Simulation summary

Cs4KLiGa2F12 in R-3m; r2SCAN+rVV10; calculated bandgap energy 7.43 eV
NaCu7Zn16Al8S32 in I-42m; B3LYP; calculated bandgap energy 3.12 eV
Y3PdGe3 in C2/m; DFT-r2SCAN; calculated bandgap energy 0.00 eV
BaCa(O2)2 in P4/mmm; DFT-r2SCAN; calculated bandgap energy 3.06 eV
ZrCd7Sb16 in C2; r2SCANh; calculated bandgap energy 0.00 eV
stannite-type Cu2ZnSiTe4; an optimally tuned hybrid with spin-orbit coupling; calculated bandgap energy 0.95 eV [measured: band gap = 1.47 eV (stannite, 300 K, direct)]
Ta4Co3 in P6/mmm, no spin; DFT-r2SCAN; calculated bandgap energy 0.00 eV
SrPd4Bi2 in P42/mnm; DFT-r2SCAN; calculated bandgap energy 0.00 eV
SrCaMgP2 in Cmc21; DFT-HSE06; calculated bandgap energy 1.83 eV
Ag5Au4Zn2 in C2/m; DFT-r2SCAN; calculated bandgap energy 0.00 eV
LiAgV2O4F4 in P2/c; HSE06+D3; calculated bandgap energy 3.48 eV
CdZn7Ti8N16 in P1; r2SCANh; calculated bandgap energy 3.37 eV
HfNb2C2 in R-3m; r2SCAN+rVV10; calculated bandgap energy 0.00 eV
Sr3Ga2O6 in R-3c; DFT-r2SCAN; calculated bandgap energy 3.79 eV
Sr24Hf5SiO36 in P-3; DFT-r2SCAN; calculated bandgap energy 4.02 eV
Ag2TeS3 in Cc; DFT-HSE06; calculated bandgap energy 1.97 eV
Al2Se3 in Cc; DFT-HSE06; calculated bandgap energy 2.92 eV [measured: band gap = 3.1 eV]
Zr5SiSb2 in I4/mcm; r2SCAN+rVV10; calculated bandgap energy 0.00 eV
KAgTe in P4/nmm; r2SCAN+rVV10; calculated bandgap energy 1.28 eV
HfGeSe3 in Pnma; DFT-HSE06; calculated bandgap energy 1.30 eV
U2O5 in C2/c; DFT-HSE06; calculated bandgap energy 3.13 eV
Ag24RuP23S24 in Cm; DFT-HSE06; calculated bandgap energy 0.59 eV
Sc3MoN4 in P2/c; DFT-HSE06; calculated bandgap energy 1.28 eV
MgIn2SnN4 in I-4; DFT-r2SCAN; calculated bandgap energy 0.70 eV